DFT results

With r²SCAN+rVV10, we obtain for Li3Ga4Se8 (P-4, no. 81) (remark: the magnetic order is undecided) a magnetic moment per atom of 0.06 μ_B/atom. With r2SCAN, we obtain for Ni3Ga4Sb (R3m, no. 160) a shear modulus of 59.5 GPa and a Young's modulus (Y) of 153 GPa. With r²SCAN+rVV10, we obtain for a neutral O-site vacancy in SrLaMgFeO6 (Cm, no. 8) a change in total supercell magnetisation on introducing a vacancy of 1.33 μB. With r2SCAN, we obtain for Pt8Sn (I4/mmm) a magnetic moment per atom of 0.00 μ_B/atom. Calculations on Sc3IrS6 (Fdd2) with r²SCAN+rVV10 yield a magnetic moment per atom of 0.00 μ_B/atom. With HSE06, we obtain for zinc fluoride (Fm-3m, no. 225) a calculated band gap Eg of 5.91 eV. As measured, ZnF2 (P42/mnm) has a band gap of 7.0 eV. Calculations on Bi2ZnV2O9 (Cmc21, no. 36) with HSE06 yield a calculated minimum direct band gap of 2.35 eV and a calculated fundamental gap including spin–orbit effects of 1.91 eV. Calculations on Cd2Zn5I12 (P21/m, no. 11) with r²SCAN+rVV10 yield a ρ of 5.02 g/cm^3, an energy above the convex hull of competing phases of 27 meV atom⁻¹ and an energy of cohesion of 2.12 eV/atom. With r2SCAN, we obtain for Zr11O6 (P31m, no. 157) a calculated band gap Eg of 0.00 eV. With r²SCAN+rVV10, we obtain for Y5N4F2 (P-3m1, no. 164) a mean atomic volume of 14.2 Å³/atom. With r²SCAN+rVV10, we obtain for a (111)-oriented Y2CdSe4 surface (Pnma, no. 62) a surface energy of 0.72 J m-2. Calculations on a (211)-oriented Li4Cu2Zn7Al4Se16 surface (I-42m, no. 121) with r2SCAN yield a surface energy of 0.56 J m-2. With the study of adsorption in HSE06 (starting from r²SCAN's structures), we obtain for the (100) surface of MnGaO3 (C2/m) (slab: large) a HSE06 adsorption energy of OH of 1.64 eV. With r2SCAN, we obtain for HfRh6Ga5 (Cmmm, no. 65) a formation enthalpy of -0.81 eV/atom. With HSE06, we obtain for Cs18Ti4O17 (P-1, no. 2) a calculated band gap Eg of 2.31 eV. Calculations on a (100)-oriented NaAlGeTe4 surface (I-4, no. 82) (slab: large) with the study of adsorption in HSE06+D4 (starting from r²SCAN+rVV10's structures) yield an E_ads(H) from HSE06+D4 of 0.36 eV. Calculations on Ti3Ru6AlSi2 (Immm, no. 71) with r2SCAN yield a formation enthalpy of -0.93 eV/atom. Calculations on a (20-1)-oriented ZnAl16Sn7O32 surface (Pm, no. 6) with r2SCAN (remark: may be polar) yield a surface energy of 1.18 J m-2. With r2SCAN, we obtain for a (110)-oriented Mn2Co3Ni surface (Cmmm, no. 65) a work function φ of 4.04 eV. Calculations on Sc3Zn2AlN (Fd-3m, no. 227) with PBEsol yield a magnetic moment per atom of 0.00 μ_B/atom. Calculations on a (001)-oriented Cs3Pb4CuF12 surface (I-42m, no. 121) with HSE06, as a correction to r²SCAN (remark: a learned potential puts a cut that couldn't be used 0.08 J/m² lower; the crystal distorts in a learned potential) yield an IP (HSE06, most stable facet) of 4.61 eV and an electron affinity χ calculated with HSE06 of 1.95 eV. Calculations on a (100)-oriented Zr2As surface (I4/mmm, no. 139) with r²SCAN+rVV10 yield a surface energy of 1.79 J m-2. With TASK, we obtain for BaCaO2 (R-3m) a calculated TASK lowest direct band gap minus fundamental band gap of 0.06 eV. Calculations on Ti2Cu2O (P-3m1, no. 164) with r2SCAN yield a shear modulus of 47 GPa and a Young's modulus (Y) of 127 GPa. Calculations on Ba3Si2Te2 (P2/c, no. 13) with r²SCANh yield a calculated band gap Eg of 1.70 eV. With HSE06+D3, we obtain for ordered KMg0.5Zn0.5As (P-4m2, no. 115) a calculated minimum direct band gap of 1.57 eV, a calculated fundamental gap including spin–orbit effects of 1.41 eV, a ρ of 3.72 g/cm^3 and an energy above the convex hull of competing phases of -6 meV atom⁻¹. With r2SCAN, we obtain for NaMgZnAlTe4 (I-4, no. 82) a mean atomic volume of 32.6 Å³/atom. With r2SCAN, we obtain for Sn9As6OSe2 (Cm, no. 8) a ρ of 6.19 g/cm^3, an energy of cohesion of 3.23 eV/atom and an electronic DOS g(EF) of 0.093 per eV per atom. Calculations on Re2MnB6 (Cmcm, no. 63) with r2SCAN yield a formation enthalpy of -0.36 eV/atom. Calculations on Ba2LaBiO6 (P21/c) with HSE06 yield a calculated minimum direct band gap of 3.74 eV. Experimentally, Ba2LaBiO6 (C2/m) has a band gap of 1.6 eV (optical absorption). Calculations on IrBiSb (P21/c) with r2SCAN yield a shear modulus of 69 GPa and a Young's modulus (Y) of 172 GPa. With r2SCAN, we obtain for copper pyrovanadate (Fdd2, no. 43) a calculated band gap Eg of 1.38 eV. Experiment gives Cu2V2O7 (Fdd2) a band gap of 2.13 eV (powder, diffuse reflectance).